Simulation summary

BaTeO3 (space group P2_1/m) / HSE06 / average volume per atom 18.9 Å³/atom; vs experiment: volume 18.76 Å³/atom (diffraction)
CaSb2 (space group P2_1/m) / r2SCAN / average volume per atom 29.4 Å³/atom
ThSnSb (space group P4/nmm) / r2SCAN+rVV10 / average volume per atom 29.2 Å³/atom
SnNiCu2 (space group F-43m) / r2SCAN+rVV10 / average volume per atom 13.3 Å³/atom; vs experiment: SnNiCu2 (Fm-3m): volume 13.26 Å³/atom (diffraction)
ScCsO2 (space group R-3m) / r2SCAN / average volume per atom 16.1 Å³/atom
L12 Al3Sc / r2SCAN / average volume per atom 17.1 Å³/atom
Pd5Al3 (space group Pbam) / r2SCAN / average volume per atom 14.3 Å³/atom
NbCs3F8 (space group I-42m) / r2SCAN / average volume per atom 19.3 Å³/atom
GaZnLi (space group P3m1) / PBEsol / average volume per atom 15.4 Å³/atom
YScTe3 (space group R3m) / optB86b-vdW / average volume per atom 31.5 Å³/atom
Ag6Cs2Cl (space group P-3), non-spin-polarized / vdW-DF3-opt2 / average volume per atom 29.8 Å³/atom
KNa2Cu3P2 (space group R-3m) / r2SCAN / average volume per atom 19.4 Å³/atom
GaIrTi (space group P6_3/mmc) / r2SCAN+rVV10 / average volume per atom 14.6 Å³/atom
C11b WSi2 / r2SCAN / average volume per atom 13.4 Å³/atom; vs experiment: volume 13.48 Å³/atom (diffraction)
CrCl3 (space group P6_3/mcm) / r2SCAN+rVV10 / average volume per atom 23.2 Å³/atom; vs experiment: CrCl3 (P3212): volume 22.60 Å³/atom (diffraction)
Zr2PdSe2S4 (space group C2/m) / r2SCAN+rVV10 / average volume per atom 21.7 Å³/atom
CrNb4Te4 (space group I4/m) / r2SCAN / average volume per atom 23.2 Å³/atom
Ba2AlSi3 (space group Imm2) / optB86b-vdW / average volume per atom 25.9 Å³/atom
YHSe (space group P6_3/mmc) / r2SCAN / average volume per atom 16.7 Å³/atom
PtNaSi3 (space group I4mm) / r2SCAN / average volume per atom 17.2 Å³/atom
ZnHg2Ba2 (space group Immm) / r2SCAN+rVV10 / average volume per atom 32.2 Å³/atom
PbIn4AgNa (space group P4/mmm) / r2SCAN+rVV10 / average volume per atom 25.1 Å³/atom
Na3Nb2O14P3 (space group Cc) / r2SCAN / average volume per atom 12.9 Å³/atom
NbLi3O4 (space group P2_1/m) / r2SCAN+rVV10 / average volume per atom 9.4 Å³/atom; vs experiment: NbLi3O4 (C2/m): volume 9.39 Å³/atom (20 K, diffraction)
KBaSb2O6 (space group Fm-3m) / r2SCAN+rVV10 / average volume per atom 13.8 Å³/atom
ScYS3 (space group Cmcm) / PBEsol / average volume per atom 19.9 Å³/atom
Tl5Rb3 (space group C2/c) / r2SCAN+rVV10 / average volume per atom 38.7 Å³/atom
Pd3Nb2Se8 (space group Pbam) / HSE06 / average volume per atom 23.7 Å³/atom
ScTl2NaF6 (space group Fm-3m) / r2SCAN+rVV10 / average volume per atom 15.4 Å³/atom
Cd6Ti6TeO20 (space group P1) / r2SCAN / average volume per atom 11.5 Å³/atom
SnBi2S4 (space group R-3m) / r2SCAN / average volume per atom 26.5 Å³/atom
tetradymite (Bi2Te2S) (space group R-3m) / r2SCAN+D4 / average volume per atom 32.2 Å³/atom; vs experiment: volume 32.29 Å³/atom (diffraction)